RbTaF₆ (rubidium hexafluorotantalate(V)) [Fm3̄m] | PET-MAD-S 1.6 (machine-learned potential) | volume: 26.2 Å³/atom
D03-ordered triiron aluminide | MACE-MPA-0 (machine-learned potential) | volume: 12.1 Å³/atom
delafossite silver indium oxide [R3̄m], -0.8% (112̄0) biaxial strain | PET-OMAD-S (machine-learned potential) | volume: 14.6 Å³/atom; vs measured: unstrained AgInO2 (R-3m): volume 14.63 Å³/atom (diffraction)
CuRh₅ [P4/mmm], at p = 16 GPa | HSE06 hybrid DFT | volume: 12.6 Å³/atom